Computed values

[r2SCAN meta-GGA] rocksalt lead selenide: elastic stiffness c33 = 128 GPa, elastic stiffness c44 = 18.3 GPa, elastic stiffness c66 = 18.3 GPa [measured: C44 = 15.9 GPa (300 K)]